When Ni4BeB4 (C2/m) is calculated with PBEsol, Reuss's bound at 300 K, the Reuss bulk modulus at 300 K by PBEsol is 245.1 GPa.

We ran PBEsol, Reuss's bound at 300 K on Nb3AuZn (P2_13) and found that its Reuss bulk modulus at 300 K by PBEsol is 181.9 GPa.

When Ba3Mg3CuHg2 (P-62m) is calculated with PBEsol, Reuss's bound at 300 K, the Reuss bulk modulus at 300 K by PBEsol is 25.7 GPa.

Experiment gives Cr2AlC (P63/mmc) a bulk modulus of 165 GPa (MAX phase). We ran PBEsol, Reuss's bound at 300 K on Cr2AlC MAX phase and found that its Reuss bulk modulus at 300 K by PBEsol is 192.6 GPa.

We ran PBEsol, Reuss's bound at 300 K on Li5Pt6P6 (Im-3m) and found that its Reuss bulk modulus at 300 K by PBEsol is 87.6 GPa.

When Zr5Ti (P-62m) is calculated with PBEsol, Reuss's bound at 300 K, the Reuss bulk modulus at 300 K by PBEsol is 98.2 GPa.

When TbPO4 (I41/amd) is calculated with PBEsol, Reuss's bound at 300 K, the Reuss bulk modulus at 300 K by PBEsol is 140 GPa.

We ran PBEsol, Reuss's bound at 300 K on ScZr (Pmmn) and found that its Reuss bulk modulus at 300 K by PBEsol is 76 GPa.

We ran PBEsol, Reuss's bound at 300 K on PmErIn2 (Fm-3m) and found that its Reuss bulk modulus at 300 K by PBEsol is 60 GPa.

We ran PBEsol, Reuss's bound at 300 K on TiAlSi (Cmcm) and found that its Reuss bulk modulus at 300 K by PBEsol is 120.8 GPa.

When CaZn2Si2 (I4/mmm) is calculated with PBEsol, Reuss's bound at 300 K, the Reuss bulk modulus at 300 K by PBEsol is 72 GPa.

We ran PBEsol, Reuss's bound at 300 K on Cu3Ge4As7 (C2) and found that its Reuss bulk modulus at 300 K by PBEsol is 72.8 GPa.

When LiPrBr2 (P6_3/mmc) is calculated with PBEsol, Reuss's bound at 300 K, the Reuss bulk modulus at 300 K by PBEsol is 36 GPa.

When Yb2Ge (Fm-3m) is calculated with PBEsol, Reuss's bound at 300 K, the Reuss bulk modulus at 300 K by PBEsol is 42.5 GPa.

We ran PBEsol, Reuss's bound at 300 K on Sm2SbN (P4/nmm) and found that its Reuss bulk modulus at 300 K by PBEsol is 73 GPa.

When Sr7Ag3 (P63mc) is calculated with PBEsol, Reuss's bound at 300 K, the Reuss bulk modulus at 300 K by PBEsol is 19.2 GPa.

When KAu2Si2 (I4/mmm) is calculated with PBEsol, Reuss's bound at 300 K, the Reuss bulk modulus at 300 K by PBEsol is 70.2 GPa.

When Th2Ge (I4/mcm) is calculated with PBEsol, Reuss's bound at 300 K, the Reuss bulk modulus at 300 K by PBEsol is 84 GPa.

In experiments on LaAs (Fm-3m), the bulk modulus is 92 GPa. When rocksalt LaAs is calculated with PBEsol, Reuss's bound at 300 K, the Reuss bulk modulus at 300 K by PBEsol is 69 GPa.

When MoAsP (Cmc21) is calculated with PBEsol, Reuss's bound at 300 K, the Reuss bulk modulus at 300 K by PBEsol is 170 GPa.

When La4Pt3 (I-43d) is calculated with PBEsol, Reuss's bound at 300 K, the Reuss bulk modulus at 300 K by PBEsol is 65.2 GPa.

When TmHg (Pm-3m) is calculated with PBEsol, Reuss's bound at 300 K, the Reuss bulk modulus at 300 K by PBEsol is 76 GPa.

Measurements on LaSb (Fm-3m) find a bulk modulus of 71.5 GPa (powder, high-pressure X-ray diffraction). When rock-salt LaSb (Fm-3m) is calculated with PBEsol, Reuss's bound at 300 K, the Reuss bulk modulus at 300 K by PBEsol is 55.4 GPa.

When Zr3B4 (Immm) is calculated with PBEsol, Reuss's bound at 300 K, the Reuss bulk modulus at 300 K by PBEsol is 196.4 GPa.

We ran PBEsol, Reuss's bound at 300 K on LaRhP (P6_3/mmc) and found that its Reuss bulk modulus at 300 K by PBEsol is 117.4 GPa.

When V5P3 (P6_3/mcm) is calculated with PBEsol, Reuss's bound at 300 K, the Reuss bulk modulus at 300 K by PBEsol is 209.9 GPa.

We ran PBEsol, Reuss's bound at 300 K on NbRh3 (Pm-3m) and found that its Reuss bulk modulus at 300 K by PBEsol is 273 GPa.

When Zr3Ta2Ir3N (P6_3/mcm) is calculated with PBEsol, Reuss's bound at 300 K, the Reuss bulk modulus at 300 K by PBEsol is 230.7 GPa.

When SrTl3 (Pm-3m) is calculated with PBEsol, Reuss's bound at 300 K, the Reuss bulk modulus at 300 K by PBEsol is 31 GPa.

We ran PBEsol, Reuss's bound at 300 K on MgBe2P2 (P-3m1) and found that its Reuss bulk modulus at 300 K by PBEsol is 88 GPa.

We ran PBEsol, Reuss's bound at 300 K on Zr3Nb2Ge3B (P6_3/mcm) and found that its Reuss bulk modulus at 300 K by PBEsol is 164.5 GPa.

When AgCd (Pnma) is calculated with PBEsol, Reuss's bound at 300 K, the Reuss bulk modulus at 300 K by PBEsol is 85 GPa.